{"formula": "K3Cr2P3S12", "sg": "P21/c", "xc": "revPBE+D3", "remark": "it relaxed far from the starting structure", "site-resolved spin magnetic moment of Cr [Bohr magnetons]": 2.56}
{"formula": "geikielite (MgTiO3)", "xc": "PBEsol", "average volume per atom [Å³/atom]": 10.2, "experimental value": "volume = 10.26 Å³/atom (diffraction)"}
{"formula": "Pt", "xc": "OFR2", "lattice parameter along the a axis [Å]": 3.923, "experimental value": "a = 3.92 Å (cubic)"}
{"formula": "α-P4S3", "sg": "Pnma", "xc": "PBE+D3", "formation energy per atom [eV atom⁻¹]": -0.11, "experimental value": "formation enthalpy = -53.5 kcal/mol (298 K)"}
{"formula": "D03 Mn3Si", "xc": "PBE+D3", "remark": "in its own antiferromagnetic order", "net magnetization [Bohr magnetons per atom]": 0.00}
{"formula": "body-centered cubic Na", "xc": "SCAN", "compression modulus [GPa]": 7, "experimental value": "bulk modulus = 6.8 GPa (300 K)"}
{"formula": "stibnite Sb2S3", "sg": "Pnma", "xc": "vdW-DF-cx", "compression modulus [GPa]": 33, "experimental value": "bulk modulus = 26.9 GPa (pressure-volume equation of state)"}
{"formula": "Sb5O7I", "sg": "P21/c", "case": "geometry: r2SCAN-rVV10", "xc": "DD-RSH-CAM with spin-orbit coupling", "calculated direct band gap [eV]": 3.97, "experimental value": "optical gap = 3.3 eV (2MC, single crystal, 298 K, optical absorption edge)"}
{"formula": "LiAlO2", "sg": "P41212", "xc": "PBEsol", "average volume per atom [Å³/atom]": 10.5, "experimental value": "volume = 10.52 Å³/atom (diffraction)"}
{"formula": "rutile FeF2", "xc": "LDA", "average volume per atom [Å³/atom]": 10.9, "experimental value": "volume = 12.17 Å³/atom (diffraction)"}
{"formula": "Zn2Mo3O8", "sg": "P63mc", "case": "after r2SCAN+U structural relaxation", "xc": "HSE06", "calculated direct band gap [eV]": 2.92, "experimental value": "smallest direct gap = 1.9 eV (single crystal, photoelectrochemical photocurrent spectrum)"}
{"formula": "Ti5Ge3", "sg": "P63/mcm", "xc": "AM05", "lattice parameter along the a axis [Å]": 7.494, "unit cell dimension c [Å]": 5.139, "experimental value": "a = 7.552, c = 5.234 Å (Mn5Si3 type (D8_8), X-ray diffraction)"}
{"formula": "GdAs", "sg": "Fm-3m", "xc": "revPBE+D3", "average volume per atom [Å³/atom]": 24.1, "experimental value": "volume = 25.08 Å³/atom (diffraction)"}
{"formula": "chalcopyrite AgAlS2", "xc": "LDA", "average volume per atom [Å³/atom]": 20.1, "experimental value": "volume = 20.80 Å³/atom (diffraction)"}
{"formula": "Y-211 (BaY2CuO5)", "xc": "B3LYP", "formation energy per atom [eV atom⁻¹]": -2.98, "experimental value": "formation enthalpy = -2656 kJ/mol (orthorhombic Pnma, 298 K, dissolution calorimetry)"}
{"formula": "CdO", "sg": "Fm-3m", "xc": "SCAN", "formation energy per atom [eV atom⁻¹]": -1.23, "experimental value": "formation enthalpy = -1.338 eV/atom (fcc, 298 K)"}